Computed values

formula, symmetry, case, method, result, experiment
zinc-blende GaSb, "F-43m, No. 216", -, PET-OMat-S (machine-learned potential), highest Γ-point phonon frequency of the simulation cell 211.8 1/cm, -
Sn2Si3Ge5, "C2, No. 5", "neutral native Ge interstitial, 30 atoms/cell", GGA-PBEsol, maximum atomic displacement in the host lattice 0.300 angstrom, -
Ge7Si, "Amm2, No. 38", "Si-site B, 1/4 substitution", GGA-PBE, calculated energy of the lowest unoccupied state relative to the highest occupied state 0.000 eV, -
Cd4Te3Se, "P-43m, No. 215", -, optB88-vdW, volume 34.8 A^3/atom, -
willemite-II Si3N4, -, "neutral Si-site vacancy, 28 atoms/cell", RPBE, cell spin magnetic moment 4 μB; maximum local spin moment 0.553 μB, -
Ni2B(1 0 1) surface, "I4/mcm, No. 140", 6.4 Å slab, GGA-PBE, WF 4.87 eV, -
HfO2, P42/nmc, -, MACE-MPA-0+D3(BJ) (machine-learned potential), volume 11.0 A^3/atom, HfO2 (P21/c): volume = 11.53 Å³/atom (diffraction)
Cd3Se2Te, Cmc21, "(110) surface, 8.7 Å film", r²SCAN, VBM depth below vacuum 5.92 eV, -
GaAlAs2(11-20) surface, "P3m1, No. 156", 10.0 Å slab, GGA-PBEsol, mean NN distance 2.440 angstrom; slab thickness between the outermost nuclei 8.440 angstrom; separation of the closest pair of atoms 2.405 angstrom, -
BaSrInTaO6, "I4/mmm, No. 139", -, MACE-MPA-0 (machine-learned potential), bulk modulus B 142 GPa, -
KNaSe, "F-43m, No. 216", -, r²SCAN, unit-cell parameter a 7.295 angstrom; density 2.414 g/cm^3; mean NN distance 3.159 angstrom; K–neighbour distance averaged over the 4 closest atoms 3.159 angstrom, -
Sr2CuTeO6, I4/m, "N substituting for O (5-fold site), 16.7% N", HSEsol, calculated energy of the lowest unoccupied state relative to the highest occupied state 1.589 eV; cell spin magnetic moment 2 μB; maximum local spin moment 0.730 μB, -
CaGa2Sb2, "R-3m, No. 166", "neutral Ca-site vacancy, 35-atom supercell, referenced to the pure elements", SevenNet-0 (machine-learned potential), E_form 1.89 eV, -
K2PdBr3Cl, "Amm2, No. 38", -, revPBE, excess enthalpy over a mechanical mixture of P4/mmm K2PdCl4 and P4/mmm K2PdBr4 0.578 meV atom⁻¹, -
RuIrSi4, "R-3m, No. 166", -, GGA-PBEsol, formation energy per atom -0.42 eV per atom, -
HfMoS4, Pm, "sheet, 2 layers", PBE+D3(BJ), calculated bandgap energy 0.00 eV, -